Simulation summary

1. Al2Co3Ga2 (No. 166): DFT (PBEsol) ΔE_f -0.42 eV atom⁻¹
2. Ni2GaGe2 (Pmmn), (100) surface, 6.0 Å film: HSE06 hybrid DFT N(E) within ~0.2 eV of E_F 0.323 states/eV per atom
3. L12 Fe3Pt (No. 221), zinc-on-platinum substitution (Zn_Pt), 11.1% Zn-doped: r2SCAN meta-GGA N(E) within ~0.4 eV of E_F 0.775 states/eV per atom, spin polarization ratio near the Fermi energy -70.59 %, net spin magnetic moment per cell 83.47 Bohr magnetons, largest on-site spin moment 3.135 Bohr magnetons
4. AlHfInZr (No. 99), germanium-on-aluminum substitution (Ge_Al), substituted fraction x = 1/8: PET-OMat-S (machine-learned potential) substitutional energy -0.24 eV
5. CuNiZr4 (No. 97), tantalum-on-zirconium substitution (Ta_Zr), substituted fraction x = 1/16: DFT (PBEsol) substitutional energy 0.44 eV
6. Au4Cu3 (I4/mmm), (100) surface, 4.4 Å film: r2SCAN meta-GGA (remark: doubtful) N(E) within ~0.2 eV of E_F 0.341 states/eV per atom
7. 3R-AgAlO2, mercury-on-silver substitution (Hg_Ag), substituted fraction x = 1/7: DFT (PBEsol) theoretical max. energy gap near E_F 0.725 eV, theoretical energy separation between the highest filled and lowest empty states 0.000 eV [lab value: undoped AgAlO2 (3-layer polytype, R-3m): band gap = 3.2 eV (powder, diffuse reflectance)]
8. Na2CdSnTe4 (I-4): HSE06 hybrid DFT theoretical max. energy gap near E_F 1.956 eV, theoretical energy separation between the highest filled and lowest empty states 1.956 eV
9. I6SnSr2 (No. 12): rVV10 theoretical direct band gap 2.404 eV
10. CdCoOS (No. 129): CHGNet 0.3.0 (machine-learned potential) c44 8.31 GPa, Poisson's ratio (Voigt–Reuss–Hill average) 0.355
11. Cs2STe2Zn2 (No. 12): HSE06 hybrid DFT theoretical direct band gap 2.595 eV
12. Pt5Ti (No. 65), (100)-oriented surface, 7.7 Å slab: r²SCAN+SOC WF 5.14 eV